Calculated properties

## SbP [Aem2], sheet, 4 layers
PBE+D3(BJ) results
remark: doubtful
E_vac − EF: 3.72 eV

## SnLi2Pb [Fm-3m], (110) slab, 5.0 Å thick film
GGA-PBEsol results
E_vac − EF: 3.33 eV

## In [R-3m], (10-11) slab, 8.6 Å thick film
r²SCAN results
E_vac − EF: 3.97 eV
experiment: In (I4/mmm): work function = 4 eV

## YAl2Si2 [P-3m1], (11-20) surface, 6.3 Å film
GGA-PBEsol results
E_vac − EF: 4.09 eV

## TiSi, (010) thin film, film thickness ~7 Å
AM05 results
E_vac − EF: 3.69 eV

## CoTiSi [P-62m], (10-10) slab, 20.6 Å thick film
GGA-PBE results
E_vac − EF: 3.81 eV

## L12 Al3Li, (111) slab, 20.9 Å thick film
PBE+D3 results
E_vac − EF: 4.16 eV

## tetragonal FeTe [P4/nmm], 2D slab, 2-layer stack
rev-vdW-DF2 results
E_vac − EF: 4.55 eV
experiment: FeTe (P4/nmm): work function = 4.43 eV (film, 10 layers, (001) face, UPS)

## RuAs4 [P21/c], (010) slab, 7.6 Å thick film
r²SCAN results
E_vac − EF: 4.83 eV

## Al4Mg [P-1], (010) slab, 18.8 Å thick film
PBE+D2 results
E_vac − EF: 4.11 eV

## CuCoSi4 [R-3m], (11-20) slab, 5.8 Å thick film
GGA-PBEsol results
E_vac − EF: 5.00 eV

## fcc NiH, (110) slab, 5.3 Å thick film
GGA-PBE results
E_vac − EF: 4.57 eV

## CoRuV2Ge2 [Pmn21], (100) slab, 3.8 Å thick film
r²SCAN results
E_vac − EF: 4.65 eV

## CaC2-type LuC2, (100) slab, 8.8 Å thick film
GGA-PBEsol results
E_vac − EF: 3.48 eV

## Ag2CoSn [P4/nmm], (100) surface, 8.2 Å film
GGA-PBEsol results
E_vac − EF: 4.52 eV

## AgZn2Sr [P4/mmm], (110) slab, 9.7 Å thick film
r²SCAN results
E_vac − EF: 2.93 eV

## Ni2GeSi [Pmc21], (010) slab, 11.2 Å thick film
GGA-PBEsol results
E_vac − EF: 4.47 eV

## Zr2Zn [I4/mmm], (100) surface, 8.2 Å film
GGA-PBE results
E_vac − EF: 3.47 eV

## RhO2 [P42/mnm], (100) slab, 6.7 Å thick film
GGA-PBEsol results
E_vac − EF: 6.32 eV

## Ni2FeMn [I-4m2], (100) slab, 3.6 Å thick film
GGA-PBEsol results
E_vac − EF: 3.73 eV

## CeFeSi [P4/nmm], (100) surface, 6.0 Å film
GGA-PBEsol results
E_vac − EF: 3.24 eV

## InLi3 [I4/mmm], (100) slab, 4.2 Å thick film
r²SCAN results
E_vac − EF: 3.11 eV

## NbSn3S8 [P-3m1], sheet, 2 layers
r²SCAN+rVV10 results
remark: doubtful: the cells may differ in a second way, such as a distortion that only some of them made, so their differences needn't come from the stated change
E_vac − EF: 5.86 eV

## RuMo [P-6m2], (11-20) slab, 8.2 Å thick film
optB88-vdW results
E_vac − EF: 4.21 eV

## SnTiSe4 [P2/m], 2D slab, 2-layer stack
GGA-PBE results
E_vac − EF: 5.64 eV

## insizwaite (Bi2Pt), (001) slab, 10.1 Å thick film
r²SCAN results
E_vac − EF: 4.08 eV

## YBr [P-3m1], 2D slab, 3-layer stack
r²SCAN+SOC results
E_vac − EF: 4.51 eV

## H2FeO2, Co substituting for Fe in a sheet, 1 in 7
GGA-PBEsol results
remark: doubtful: two programs disagree under PBEsol
E_vac − EF: 1.69 eV

## TaHf3S3Se5 [Pm], 2D slab, 2-layer stack
PBE+D3(BJ) results
E_vac − EF: 5.10 eV

## NiAl, (110) film, about 8 Å thick, with Ga for the outermost Al
GGA-PBE results
E_vac − EF: 4.74 eV

## CoFe, (110) thin film, thickness ≈ 8 Å, Al substituted for the outermost Co
GGA-PBEsol results
E_vac − EF: 4.54 eV

## Ba2N [R-3m], (11-20) slab, 8.1 Å thick film
GGA-PBE results
E_vac − EF: 1.92 eV